Ga<sub>2</sub>NP (space group P3m1) was studied in r²SCAN+D3(BJ), where its atomic volume equals 14.6 Å³ per atom.

delta-molybdenum mononitride (space group P6<sub>3</sub>mc) (-2% (0001) biaxial strain) was studied in DFT-LDA, where its atomic volume equals 9.5 Å³ per atom. In experiments on unstrained MoN (P63mc), the volume is 10.01 Å³/atom (diffraction).

Within DFT (PBE), BaTiGe (space group P4/nmm) (+0.8% biaxial strain in the (001) plane) is found to have an atomic volume of 32.6 Å³ per atom.

Within MACE-MPA-0 (machine-learned potential), NaLiV<sub>2</sub>Se<sub>4</sub> (space group P2/m) (+0.75% axial strain in the [001] direction) is found to have an atomic volume of 20.5 Å³ per atom.